Simulation summary

| Compound | Space group | System | Theory | Result | experiment |
|---|---|---|---|---|---|
| IrPt2Ni5Si8 | Pm | +1.2% biaxial strain in the (001) plane | GGA-PBEsol | unit cell dimension a 7.886 Å; unit cell dimension b 3.452 Å; lattice parameter c 7.733 Å; volumetric mass density 8.717 g/cm^3; mean nearest-neighbor separation 2.309 Å; shortest bond length from Ni to its first coordination sphere 2.240 Å | - |
| ZnCd$_4$Te$_5$ | Cm, #8 | -1.5% (001) biaxial strain | GGA-PBEsol | unit cell dimension a 14.74 Å; unit cell dimension b 4.442 Å; lattice parameter c 11.11 Å; volumetric mass density 5.964 g/cm^3; mean nearest-neighbor separation 2.718 Å; shortest bond length from Zn to its first coordination sphere 2.614 Å | - |
| ZnCdGeO$_4$ | Imma, #74 | - | GGA-PBEsol | unit cell dimension a 5.983 Å; unit cell dimension b 6.080 Å; lattice parameter c 8.899 Å; volumetric mass density 6.451 g/cm^3; mean nearest-neighbor separation 1.966 Å; shortest bond length from O to its first coordination sphere 1.879 Å | - |
| NiPS$_3$ | C2/m, #12 | - | r2SCAN+rVV10 | unit cell dimension a 5.799 Å; unit cell dimension b 10.04 Å; lattice parameter c 6.622 Å; volumetric mass density 3.346 g/cm^3; mean nearest-neighbor separation 2.112 Å; conventional-cell β 107.0 degrees | a = 5.811, b = 10.089, c = 6.628 Å (monoclinic layered, on the paper's own axes) |
| CrCuSr$_2$F$_{10}$ | P$\bar{1}$, #2 | - | PBE+U | unit cell dimension a 5.703 Å; unit cell dimension b 5.802 Å; lattice parameter c 8.224 Å | - |
| Pr2Cr5Co6Ni6 | R-3m | - | GGA-PBE | unit cell dimension a 8.329 Å; lattice parameter c 12.40 Å | - |
| SnCsClI$_2$ | P4/mmm, #123 | at 4 GPa | GGA-PBE | unit cell dimension a 5.973 Å; lattice parameter c 5.309 Å; volumetric mass density 4.742 g/cm^3; mean nearest-neighbor separation 3.055 Å | - |
| ZrHfSe$_4$ | P2$_1$/m, #11 | under uniaxial strain of -3% in the [100] direction | r²SCAN | unit cell dimension a 7.127 Å; unit cell dimension b 3.991 Å; lattice parameter c 10.09 Å; volumetric mass density 7.019 g/cm^3; mean nearest-neighbor separation 2.671 Å; shortest bond length from Se to its first coordination sphere 2.626 Å | - |
| Sc$_2$AlN$_3$ | P$\bar{3}$m1, #164 | - | GGA-PBE | unit cell dimension a 3.103 Å; lattice parameter c 7.545 Å; volumetric mass density 4.194 g/cm^3; mean nearest-neighbor separation 2.173 Å | - |
| CaCu5-type LaCo5 | P6/mmm | +2% biaxial strain in the (0001) plane | GGA-PBEsol | unit cell dimension a 5.042 Å; lattice parameter c 3.845 Å; volumetric mass density 8.505 g/cm^3; mean nearest-neighbor separation 2.495 Å; shortest bond length from La to its first coordination sphere 2.911 Å; largest La–ligand distance in the first coordination shell 3.170 Å | unstrained LaCo5 (CaCu5 type, P6/mmm): a = 5.105, c = 3.996 Å; unstrained LaCo5 (P6/mmm): density = 8.03 g/cm³ (approximate) |
| TaV3O8 | Amm2 | -0.5% uniaxial strain along [010] | GGA-PBEsol | unit cell dimension a 5.923 Å; unit cell dimension b 5.692 Å; lattice parameter c 8.528 Å; volumetric mass density 5.334 g/cm^3; mean nearest-neighbor separation 1.819 Å; shortest bond length from V to its first coordination sphere 1.681 Å | - |
| Fe$_3$Os$_2$C | P4$_1$2$_1$2, #92 | - | GGA-PBE | unit cell dimension a 6.511 Å; lattice parameter c 6.491 Å | - |